Simulation summary

rhombohedral Sn2CdZnBa4 (space group No. 166)
functional: SevenNet-0 (machine-learned potential)
minimum optical phonon frequency ω_min at the Γ point (imaginary modes negative): 25.05 1/cm

Zn6SSe5 (space group C2/m)
functional: PW91
ΔEf: -0.48 eV per atom

GaAl2As2P (space group Cm), +1.2% uniaxial strain along [100]
functional: DFT (PBE)
volume per atom: 22.8 Å3/atom

hexagonal BiInCu3Pd (space group No. 187)
functional: DFT (PBE)
ΔEf: 0.07 eV per atom

rutile titanium dioxide
functional: DFT (PBEsol)
directional harmonic mean hole mass ⟨1/mh*⟩⁻¹: 3.378 m_0
measured: TiO2 (anatase, I41/amd): hole mass = 0.8 m_e (298 K)

rhombohedral silver indium selenide (AgInSe2) (space group No. 166)
functional: PET-MAD-S 1.6 (machine-learned potential)
volume per atom: 22.5 Å3/atom
measured: AgInSe2 (I-42d): volume = 27.00 Å³/atom (diffraction)

monoclinic RbCs5Br6 (space group No. 10)
functional: DFT (PBE)
crystallographic density Dx: 4.101 g/cm3
average nearest-neighbor distance: 3.745 Å
a-axis lattice constant: 9.753 Å
lattice parameter b: 4.360 Å
unit-cell parameter c: 12.34 Å
β (conventional cell): 108.4 degrees

HgZnSTe (space group R3m), at 2 GPa
functional: DFT (PBE)
volume per atom: 27.0 Å3/atom